Computed values

When RaLi2SiS4 [I-42m, #121] is calculated with DFT-PBEsol, the lowest optical-branch frequency at the BZ center (negative for an imaginary mode) is 79.59 cm⁻¹, the average ε∞ is 4.719, the n_avg (long-wavelength limit, mean over directions) is 2.172 and the birefringence (ne − no) is 0.021. When BiAlF6 [R-3] is calculated with SevenNet-l3i5 (machine-learned potential), the polycrystalline shear modulus in the Voigt-Reuss-Hill approximation is 21.35 GPa, the polycrystalline Young's modulus (Hill) is 41.09 GPa, the c11 is 36.83 GPa, the c12 is -17.19 GPa, the c13 is 11.56 GPa and the c33 is 56.04 GPa. When AuGaSe2 [I-42d] is calculated with DFT-PBEsol, the heat of formation is -0.29 eV atom⁻¹. We ran DFT-r2SCAN on AlRhRuNb [I-4m2, #119] and found that its density is 9.125 g/cm³, its average nearest-neighbor distance is 2.684 Å, its cell length a is 4.196 Å, its c is 6.693 Å and its mean distance d_avg of the 12 nearest atoms from the Rh site is 2.778 Å. Experimentally, InSe (R3m) has a highest zone-centre phonon of 227 cm⁻¹ (gamma (layered), Raman). We ran rev-vdW-DF2 on gamma-indium(II) selenide [R3m, #160] (remark: without LO-TO splitting) and found that its highest Γ-point phonon frequency is 217 cm⁻¹. When ScSr2PO6 [Fm-3m, #225] is calculated with DFT-r2SCAN, the εs is 21.4. When Ga2NiRh3 [P-3m1, #164] is calculated with PET-OMat-S (machine-learned potential) (remark: without LO-TO splitting), the highest Γ-point phonon frequency is 232 cm⁻¹. When ordered Mg0.5Cd0.5GeAs2 [I-4, #82] (at 2 GPa) is calculated with SCAN, the atomic volume is 24.1 Å³/atom. We ran BEEF-vdW on ScKTe2 [P63/mmc, #194] and found that its computed bandgap energy is 0.96 eV. We ran DFT-HSE06 on Be3Hg2ZnSe6 [P3m1] (on the lattice of Be3Hg2ZnS6) and found that its computed bandgap energy is 1.01 eV. We ran DFT (LDA) on GaBP2 [R3m] (+0.5% biaxial strain in the (10-10) plane) and found that its energy relative to the unstrained structure is 0.624 meV/atom and its mean in-plane stress σ∥ (positive = tensile) is 1.371 GPa. We ran r²SCAN+D3(BJ)-ATM on Sn3TeSe8 [R-3m] and found that its heat of formation is -0.32 eV atom⁻¹. When Sn2AgTi6 [P-62m, #189] is calculated with optB86b-vdW, the D(E) averaged from about 0.2 eV below to about 0.2 eV above EF is 1.079 states/eV per atom. When FeFrF6 [R-3m, #166] is calculated with DFT (LDA), the atomic volume is 15.7 Å³/atom. When Hf2Sc2O7 [C2/m, #12] is calculated with DFT-PBEsol (remark: without LO-TO splitting), the highest Γ-point phonon frequency is 924 cm⁻¹. We ran PET-OMAD-S (machine-learned potential) on Au3BiS4 [I-42m] and found that its lowest optical-branch frequency at the BZ center (negative for an imaginary mode) is 14.00 cm⁻¹. We ran DFT-r2SCAN on NiHf6Ge2 [P-62m, #189] (uniaxially strained by -1% along [0001]) and found that its cell length a is 7.503 Å, its c is 3.484 Å, its density is 12.46 g/cm³, its average nearest-neighbor distance is 2.731 Å, its minimum distance from Hf to its nearest neighbors is 2.562 Å and its first-shell Hf bond distance (max.) is 3.484 Å. When Lu2Hf2O5Se2 [I4/mmm] is calculated with DFT-r2SCAN, the atomic volume is 16.8 Å³/atom. We ran DFT-HSE06 on BaLa2Cd [P4mm] (remark: doubtful) and found that its mean Fermi speed is 2.570 10⁵ m/s. When Al5GaSb6 [Pmm2, #25] is calculated with DFT-PBEsol, the computed direct gap Eg,dir is 1.025 eV. When lithium metahafnate (Li2HfO3) [Cmmm, #65] is calculated with DFT-HSE06, the lowest optical-branch frequency at the BZ center (negative for an imaginary mode) is 219.2 cm⁻¹. We ran DFT-r2SCAN on AlCuCsF6 [C2, #5] (at the lattice parameters of CsAgAlF6) and found that its lowest optical-branch frequency at the BZ center (negative for an imaginary mode) is 51.30 cm⁻¹. When ZrCrAu8 [P4/m] is calculated with DFT-PBEsol, the atomic volume is 17.0 Å³/atom. We ran MACE-MPA-0 (machine-learned potential) on NiPSe [Pmn21, #31] and found that its atomic volume is 15.9 Å³/atom. We ran SG4 on ordered Mg0.5Zn0.5S0.5Se0.5 [Cc, #9] (remark: doubtful: it includes the strain energy of another functional's geometry) and found that its Mg2SSe–Zn2SSe mixing energy (I-42d endmembers as reference) is 9.709 meV/atom. We ran DFT-PBEsol on Ag2Ba2SeTeF2 [P4mm, #99] and found that its lowest optical-branch frequency at the BZ center (negative for an imaginary mode) is 43.93 cm⁻¹. We ran DFT-PBEsol on IrRu2Sc3 [P4/mmm, #123] and found that its c33 is 277.7 GPa, its c44 is 60.35 GPa, its free-carrier plasma energy in the c direction is 6.431 eV, its direction-averaged resistivity scaling figure of merit (ρ0λ) is 8.246 10⁻¹⁶ Ω m², its basal-plane ρλ is 7.963 10⁻¹⁶ Ω m² and its ρ × λ parallel to the c axis is 8.879 10⁻¹⁶ Ω m². When ordered Ge0.25Si0.75O2 [Pmmm, #47] is calculated with DFT-r2SCAN, the polycrystalline shear modulus in the Voigt-Reuss-Hill approximation is 203.5 GPa, the polycrystalline Young's modulus (Hill) is 496.9 GPa, the Poisson's ratio (Voigt–Reuss–Hill average) is 0.221, the polycrystalline P-wave velocity is 10.86 km s⁻¹ and the transverse elastic wave velocity in the polycrystal is 6.498 km s⁻¹. When In2Zn3O6 [R3m, #160] ((0001) in-plane biaxial strain of -1.5%) is calculated with DFT-r2SCAN (remark: without LO-TO splitting), the highest Γ-point phonon frequency is 763 cm⁻¹. We ran DFT-PBEsol on GaNb [Cmcm, #63] and found that its electrical resistivity at 300 K is 19.8 μΩ cm. We ran DFT-HSE06 on Cd2MnTe3 [P63mc] (remark: not the ground state) and found that its heat of formation is -0.64 eV atom⁻¹. We ran PBEsol+DMFT on AuCo2Hf [P4/mmm, #123] and found that its computed bandgap energy is 0.00 eV.